First-principles data

Li3MgZrNb3W4O24 (P2)
functional: HSE
computed direct band gap: 3.63 eV
computed band-gap energy (incl. SOC): 3.55 eV

tetragonal Al2ZnHf (P4/mmm, #123), (111) surface
functional: r²SCAN
surface energy per unit area: 1.66 J/m²

TiNbVO6 (Cm)
functional: r²SCAN
remark: the magnetic order is undecided
largest atomic magnetic moment: 1.45 Bohr magnetons
saturation magnetisation μ_0M_s: 0.24 T
energy of the lowest non-ferromagnetic order relative to the ferromagnetic state: -1 meV per magnetic atom

tetragonal KCuO2 (potassium cuprate(III)) (P4/mbm, #127), temperature: 300
functional: Boltzmann equation in r2SCAN+U
average lattice thermal conductivity at 300 K from the Boltzmann transport equation with r2SCAN+U: 12.46 W/m·K
lowest directional κ_L at 300 K (r²SCAN+U): 3.13 W/m·K
ratio of the largest to the smallest principal lattice thermal conductivity at 300 K in r2SCAN with a Hubbard U correction: 10.0
mean relative phonon linewidth at 300 K (r2SCAN+U): 2.9 %
off-diagonal share of the phonon thermal conductivity at 300 K in an r2SCAN+U BTE calculation: 2.33 %

CaMn2N2 (P-3m1)
functional: HSE
ω of the strongest Raman mode in HSE06: 454 1/cm
HSE06-calculated scattering efficiency S of the strongest Raman band above 50 cm⁻¹: 567.0 10⁻⁹ per cm and steradian
HSE06 Raman efficiency summed over all non-longitudinal modes above 50 cm⁻¹: 864.5 10⁻⁹ per cm and steradian
fraction of the total integrated Raman intensity in the strongest peak (HSE06): 66 %
maximum phonon frequency ω_max at Γ (HSE06, no NAC): 454 1/cm

tetragonal AgMnO4 (silver(I) permanganate) (I4_1/a, #88)
functional: r²SCAN
enthalpy of formation: -0.96 eV atom⁻¹

orthorhombic In4Se3 (tetraindium triselenide) (Pnnm, #58)
functional: HSE
computed direct band gap: 0.62 eV
lab value: band gap = 0.65 eV

SrW2O6 (C2/m)
functional: r2SCAN+U
remark: without LO-TO splitting
maximum zone-center phonon frequency (no LO-TO splitting): 765 1/cm